## B₃P₂N, atomically thin sheet
DFT-PBEsol results
average in-plane Young's modulus Y2D: 163.6 N/m

## K₃GaO₃ (C2/m), Ba-for-K substitution (BaK) (6-fold site), sublattice concentration 1/12
PBE+D3(BJ) results
substitution energy: 0.2 eV

## TiAl₃O₆ (R3)
DFT-PBEsol results
formation energy: -3.0 eV per atom

## stishovite (SiO2) (P42/mnm), (100) surface, 10.5 Å film
DFT-PBE results
electron affinity: 4.3 eV
expt.: SiO2 (phase not stated): electron affinity 0.9 eV

## FeNiB2 (Pmn21)
DFT-PBE results
a-axis length: 3.072 Å
b: 5.201 Å
lattice constant c: 3.963 Å
crystallographic density Dx: 7.140 g/cc
average nearest-neighbor distance: 1.967 Å
average distance d_avg from Ni to the 7 nearest atoms: 2.167 Å

## MnSbS₂Br (C2/m)
DFT-PBE results
magnetization M: 1.0 μ_B/atom

## r-boron nitride, atomically thin sheet, 1L nanosheet
vdW-DF-C09 results
VBM depth below vacuum: 6.0 eV

## (111)-oriented L12 Fe₃Ni surface, 6.1 Å thick layer
revPBE results
WF: 4.6 eV

## Ge₃Si (Imm2), neutral Si antisite on the Ge site (SiGe) (next to 2 Ge and 2 Si), 32-atom simulation cell
HSEsol results
calculated max. energy gap near EF: 0.693 eV
calculated E_LUMO − E_HOMO: 0.693 eV

## HfPtSeSTe₂, atomically thin sheet
rev-vdW-DF2 results
remark: doubtful
DOS near EF (about ±0.4 eV): 0.252 states/eV per atom

## CoB (Pnma)
DFT-PBEsol results
remark: doubtful
DOS near EF (about ±0.2 eV): 0.178 states/eV per atom

## matlockite (PbFCl)
DFT-PBE results
atomic volume: 21 Å3/atom
expt.: volume 20.31 Å³/atom (diffraction)

## (100)-oriented MoSi2-type FeAl₂ surface, 5.9 Å thick layer
DFT-PBE results
remark: doubtful
WF: 4.2 eV

## (100)-oriented hafnium germanate surface (I4̄m2), 3.8 Å thick layer
DFT-PBEsol results
surface energy per unit area: 0.9 J/m^2

## fcc platinum, neutral interstitial H (Hᵢ), relative to the pure elements, supercell of 27 atoms
DFT (r2SCAN) results
energy of formation: 0.7 eV

## Mo₄S₇Se (P3m1), Re-for-Mo substitution (ReMo) (site 3 of 4), sublattice concentration 1/16
optB88-vdW results
remark: doubtful: it includes the strain energy of another functional's geometry
substitution energy: 1.7 eV